{"compound": "KSmSe2", "space_group": "R-3m", "system": "P = 1.5 GPa", "method": "WC", "magnetic moment [μB/atom]": 1.25}
{"compound": "CoCu2Ni", "space_group": "C2/m", "method": "DFT-r2SCAN", "magnetic moment [μB/atom]": 0.54}
{"compound": "MgNiO2", "space_group": "Pmmm", "system": "under uniaxial strain of -4.5% in the [001] direction, other dimensions fixed", "method": "DFT-PBEsol", "magnetic moment [μB/atom]": 0.00}
{"compound": "BeMn3Se4", "space_group": "Cm", "method": "DFT-PBEsol", "magnetic moment [μB/atom]": 0.00}
{"compound": "CrTiSiC3", "space_group": "P3m1", "system": "same cell size and shape as WTiSiC3", "method": "DFT-HSE06", "magnetic moment [μB/atom]": 0.33}
{"compound": "Cr3Al", "space_group": "Fm-3m", "method": "DFT-HSE06", "remark": "doubtful", "magnetic moment [μB/atom]": 0.75}
{"compound": "NbMo3Se2Te6", "space_group": "P3m1", "method": "rVV10", "magnetic moment [μB/atom]": 0.04}
{"compound": "SrMnGe", "space_group": "P4/nmm", "system": "+1% uniaxial deformation along [001]", "method": "OFR2", "magnetic moment [μB/atom]": 0.77}
{"compound": "NiWO4", "space_group": "P2/c", "system": "-1% biaxial strain in the (001) plane", "method": "PBEsol+U", "remark": "not the ground state", "magnetic moment [μB/atom]": 0.33}
{"compound": "corundum vanadium(III) oxide", "method": "DFT (LDA)", "magnetic moment [μB/atom]": 0.32}
{"compound": "CoNi3Ag2", "space_group": "P2/m", "method": "MS-B86bl", "magnetic moment [μB/atom]": 0.62}
{"compound": "L12 CrPd3", "space_group": "Pm-3m", "method": "r²SCAN+rVV10", "magnetic moment [μB/atom]": 0.00}
{"compound": "Mg2EuAs2", "space_group": "P-3m1", "system": "-1.5% (0001) biaxial strain, out-of-plane dimension fixed", "method": "DFT-HSE06", "magnetic moment [μB/atom]": 1.40}
{"compound": "Sc2MnAgC", "space_group": "P4/mmm", "method": "DFT-HSE06", "magnetic moment [μB/atom]": 0.00}
{"compound": "Mn2CoAl", "space_group": "F-43m", "system": "+4.5% shear strain between [110] and [001]", "method": "PBEsol+SOC", "remark": "doubtful: the result may owe much to the strain of another method's geometry", "magnetic moment [μB/atom]": 1.76, "observed": "unstrained Mn2CoAl (F-43m): saturation moment per atom 0.5 μB (polycrystal, 5 K, SQUID magnetometry)"}
{"compound": "LaFeF6", "space_group": "Fm-3m", "system": "-0.8% (110) biaxial strain", "method": "DFT-r2SCAN", "magnetic moment [μB/atom]": 0.62}